DFT-PBEsol gives HgZn2SeTe2 (C222) an average volume per atom of 25.1 Å^3/atom.
DFT-PBEsol predicts that BiInSe2 (R-3m) has a C44 of 38.67 GPa, a Voigt-Reuss-Hill Poisson ratio ν_VRH of 0.275, a polycrystalline longitudinal sound velocity of 3.149 km/s, a polycrystalline transverse sound velocity of 1.755 km/s and an elastic Debye temperature θ_D of 193.1 K.
DFT-PBEsol gives ordered Sc0.4In0.2Ga0.4N (I4mm) (remark: doubtful: the gap is so narrow that the bands may be inverted) an effective mass of electrons of 0.26 m_0.
HISS predicts that YRu3AlSn (P63/mmc) has a computed band gap of 0.00 eV.
DFT (LDA) gives an isolated sheet of AgP2BiSe6 (remark: doubtful) an electron affinity of 4.55 eV.
mBJ predicts that filled β-cristobalite-type CsTaN2 (Fd-3m) has a median ħω of optical transitions of 6.242 eV.
DFT-HSE06 predicts that TaMnAl2 (P4/mmm) (on the lattice of VMnAl2) has a computed band gap of 0.00 eV.
PET-OMat-S (machine-learned potential) gives Fe6InSb (P4/mmm) (+3.6% biaxial strain in the (001) plane) an average volume per atom of 14.0 Å^3/atom.
PET-OMat-S (machine-learned potential) gives Y2Zn2In (P4/mbm) an average volume per atom of 23.0 Å^3/atom.
DFT-HSE06 gives Rb2CaMgSb2 (P-4m2) a computed minimum direct band gap of 1.813 eV, a VRH shear modulus G of 12.09 GPa, a Young's modulus (Voigt–Reuss–Hill average) of 30.32 GPa, a C11 of 44.01 GPa, a C12 of 8.96 GPa and a C13 of 12.55 GPa.
rev-vdW-DF2 gives Te3As4 (R-3m) (+2.4% biaxial strain in the (0001) plane) an average volume per atom of 26.5 Å^3/atom.
mBJ predicts that ZnSe (R3m) has an effective mass of electrons of 0.19 m_0. When ZnSe (F-43m) is measured, the electron mass is 0.16 m_e (zone-centre band edge, estimated for 0 K).
OFR2 gives MgAgAs-type ScAuSn an average volume per atom of 22.1 Å^3/atom. As measured, it has a volume of 22.04 Å³/atom (diffraction).
DFT-HSE06 predicts that Pt5Ni2 (I4/mmm) (remark: doubtful: the run may have ended in a false, metastable or unconverged electronic or spin state) has an electronic density of states near the Fermi level (within about 0.2 eV) of 0.574 states/eV per atom, a spin polarization P close to the Fermi level of -48.92 % and a maximum spin magnetic moment on a single atom of 1.101 μ_B.
HSE03 predicts that LaZnAl2Ga (I4mm) (on the lattice of LaZnAl2Si) (remark: doubtful) has an electronic density of states near the Fermi level (within about 0.2 eV) of 0.194 states/eV per atom.
DFT-r2SCAN predicts that Mn2Fe3Co2Pt (C2/m) (+3.6% uniaxial strain along [001]) has an electronic density of states near the Fermi level (within about 0.2 eV) of 0.335 states/eV per atom, a spin polarization P close to the Fermi level of -19.05 % and a maximum spin magnetic moment on a single atom of 3.590 μ_B.